According to DFT (PBE), C1 N4 Ti4 V1 (space group No. 71) ((001) plane strained biaxially by -1.5%) has a computed band gap of 0.0 eV.
According to MACE-MPA-0+D3(BJ) (machine-learned potential), LiNbO3-type zinc metatitanate has a formation energy of -2.5 eV per atom. Experiment gives ZnTiO3 (R-3) a formation enthalpy of -309.1 kcal/mol (298 K).
At the DFT (PBEsol) level, ordered Ba0.5Sr0.5ZrO3 (space group No. 123) ((001) biaxial strain, ε∥ = +1.5%, ε⊥ = 0) shows a computed band gap of 3.1 eV.
At the DFT (PBE) level, Ba2 S6 Ti1 V1 (space group No. 164) shows a length of lattice vector a of 6.787 Å, a c lattice constant of 5.661 Å, a mass density of 4.161 g cm⁻³, an average nearest-neighbor distance of 2.589 Å, a distance from barium to the closest atom in its first coordination shell of 3.392 Å and a maximum distance from Ba to its first-shell neighbors of 3.509 Å.
According to mBJ, O5 Sb1 Ta1 (space group No. 10) has a hole conductivity effective mass (directional harmonic mean) of 2.381 m0.
According to PBE+D3(BJ), NbMoS2Se2 (space group P-6m2) (-1.5% biaxial strain in the (0001) plane) has an average DOS within approximately ±0.2 eV of the Fermi level of 0.494 states/eV per atom, an energy relative to the unstrained structure of 6.013 meV per atom and a mean biaxial stress (tension positive) of -3.437 GPa.
According to DFT (PBEsol), ordered Hf0.5Zr0.5 (space group No. 187) ((0001) biaxial strain, ε∥ = +3%, ε⊥ = 0) (remark: without LO-TO splitting) has a maximum zone-center phonon frequency (no LO-TO splitting) of 122 1/cm.
According to PET-MAD-S 1.6 (machine-learned potential), TaSi3C4 (space group Pm) (at 3 GPa) has an atomic volume of 12 Å3/atom.
At the r2SCAN meta-GGA level, O6 Pb2 Sb1 Sc1 (space group No. 123) shows a hole conductivity effective mass (directional harmonic mean) of 0.645 m0.
At the DFT (PBE) level, Ge2N2O (space group Cmc21) (+2% biaxial strain in the (001) plane) shows an atomic volume of 15 Å3/atom. Experimentally, unstrained Ge2N2O (Cmc21) has a volume of 13.68 Å³/atom (diffraction).
According to PET-OMat-S (machine-learned potential), purple plague (AuAl2) (space group Fm-3m) (+0.8% uniaxial strain along [001]) has a lowest Γ-point phonon frequency excluding acoustic modes (imaginary reported as negative) of 200.7 1/cm.
According to PET-OMAD-S (machine-learned potential), Al1 As1 Ga1 N1 (space group No. 156) (strained +4.5% in shear between [0001] and [1-100]) has an energy relative to the unstrained structure of 3.708 meV per atom and a tangential stress of 1.635 GPa.
According to PBE+D3(BJ), P2Se3 (space group R-3m) has a lowest Γ-point phonon frequency excluding acoustic modes (imaginary reported as negative) of 15.87 1/cm.
At the SevenNet-0 (machine-learned potential) level, In2 N5 Sc2 Y1 (space group No. 8) ((001) plane strained biaxially by +2%) shows an energy relative to the unstrained structure of 8.484 meV per atom and a mean biaxial stress (tension positive) of 5.150 GPa.
According to r2SCAN meta-GGA, ordered Mg0.5Hg0.5Se0.25Te0.75 (space group No. 42) has an atomic volume of 33 Å3/atom.
According to DFT (PBE), Lu3 Mn9 Ni2 (space group No. 71) has a maximum local spin moment of 2.840 μ_B.
At the LDA (VWN) level, KTiH3 (space group Pm-3m) (on the lattice of KVH3) (remark: doubtful) shows an average DOS within approximately ±0.4 eV of the Fermi level of 0.667 states/eV per atom.
According to MEAM (force field), γ-TiAl (space group P4/mmm) (-2.4% biaxial strain in the (100) plane) has a lowest Γ-point phonon frequency excluding acoustic modes (imaginary reported as negative) of 249.1 1/cm.
According to PBE+D3(BJ), rhombohedral molybdenum(IV) sulfide ((0001) plane strained biaxially by -0.5%) has an atomic volume of 17 Å3/atom. Experimentally, unstrained MoS2 (R3m) has a volume of 17.73 Å³/atom (diffraction).
According to SevenNet-l3i5 (machine-learned potential), Ca2CdGe (space group Fmmm) has a formation energy of -0.5 eV per atom.
At the DFT (PBEsol) level, Na2Zn2CSe (space group P4mm) (+2.4% uniaxial strain along [001], other dimensions held) shows a hole conductivity effective mass (directional harmonic mean) of 0.779 m0, an energy relative to the unstrained structure of 0.483 meV per atom and a uniaxial stress (tension positive) of 0.792 GPa.
According to rigid-ion Morse (force field), ordered Sr0.5Ca0.5ZrO3 (space group No. 44) (remark: without LO-TO splitting) has a maximum zone-center phonon frequency (no LO-TO splitting) of 928 1/cm.
At the DFT (PBE) level, Cr1 N2 Ta1 (space group No. 174) shows a net magnetic moment μ of 0.3 μB per atom.
At the PET-OMat-S (machine-learned potential) level, Mg4SnGeSi2N8 (space group P1) shows an atomic volume of 12 Å3/atom.